DFT results

PBEsol gives Pt₅Pd₄ (space group Immm) a volume per atom of 14.8 Å3/atom.
PBEsol gives K₂Al₂SeSTe₂ (space group C2) a volume per atom of 31.1 Å3/atom.
PET-MAD-S 1.6 (machine-learned potential) gives HfAgZn (space group P6̄m2) a volume per atom of 17.4 Å3/atom.
PET-OMAD-S+D3(BJ) (machine-learned potential) predicts that BiGaSe₃ (space group P2₁/m) has a volume per atom of 27.7 Å3/atom.
PBEsol predicts that La₂CoPdC (space group P4/mmm) has a volume per atom of 19.7 Å3/atom.
LDA gives BaSr₃CaZn (space group I4/mmm) a volume per atom of 38.5 Å3/atom.
TM predicts that Mg₃SiGe (space group Pmc2₁) has a volume per atom of 18.9 Å3/atom.
PBEsol predicts that InAl3Sb3As (space group P1) has a volume per atom of 28.7 Å3/atom.
PBEsol predicts that Sn₃GeCSi₇ (space group Cm) has a volume per atom of 20.9 Å3/atom.
rev-vdW-DF2 gives ZrSn₃S₈ (space group Cm) a volume per atom of 23.0 Å3/atom.
PBEsol gives BaCaCdPBi (space group Cmc2₁) a volume per atom of 29.6 Å3/atom.
r²SCAN predicts that Ag3AsS4 (space group I-42m) has a volume per atom of 22.7 Å3/atom. In the lab, Ag3AsS4 (Pmn21) shows a volume of 22.33 Å³/atom (diffraction).
PET-OMAD-S (machine-learned potential) gives BeHgZnS3 (space group Imm2) a volume per atom of 19.1 Å3/atom.
EAM (force field) predicts that Pd₄Au (space group Immm) has a volume per atom of 15.2 Å3/atom.
PET-OMAD-S (machine-learned potential) predicts that Li4Mg4Bi3As (space group P-43m) has a volume per atom of 24.0 Å3/atom.
PET-OMat-S (machine-learned potential) predicts that Tl₂HgSiTe₄ (space group I4̄2m) has a volume per atom of 33.4 Å3/atom.
PBEsol predicts that SnPb₅S₃Se₃ (space group Cm) has a volume per atom of 26.7 Å3/atom.
r²SCAN gives V₅Cr₃ (space group P4/mmm) a volume per atom of 12.4 Å3/atom.
rev-vdW-DF2 predicts that NaLi₂Rh₃S₆ (space group R3̄) has a volume per atom of 16.5 Å3/atom.
r²SCAN gives MgZn₂Cd₂HgTe₆ (space group Cm) a volume per atom of 32.7 Å3/atom.
r²SCAN gives PdNi₃ (space group R3̄m) a volume per atom of 11.8 Å3/atom.
PET-OMat-S (machine-learned potential) gives Zr₃TiCo₂Ni₂Ge₄ (space group Pm) a volume per atom of 15.3 Å3/atom.
OFR2 gives Ta₄Nb₃ (space group P6/mmm) a volume per atom of 18.2 Å3/atom.
r²SCAN predicts that Rb₂SrSnTe₄ (space group I4̄2m) has a volume per atom of 39.8 Å3/atom.
PBEsol gives AgCuTeO (space group P4/nmm) a volume per atom of 18.5 Å3/atom.
PBEsol predicts that Hf₃RhCo₂ (space group Cmmm) has a volume per atom of 15.6 Å3/atom.
HSE06+D3 predicts that GaTeSiAs (space group P3m1) has a volume per atom of 26.6 Å3/atom.
PBEsol gives HfZrMoO₆ (space group Cm) a volume per atom of 11.0 Å3/atom.
EAM (force field) gives Au₆Cu₅ (space group Immm) a volume per atom of 14.9 Å3/atom.
PBEsol predicts that CdZn4STe4 (space group Cm) has a volume per atom of 27.3 Å3/atom.
PBEsol gives ZrMoO₅ (space group C2/c) a volume per atom of 17.3 Å3/atom.
PBEsol gives Ni₂PdSn₄ (space group C2/m) a volume per atom of 18.8 Å3/atom.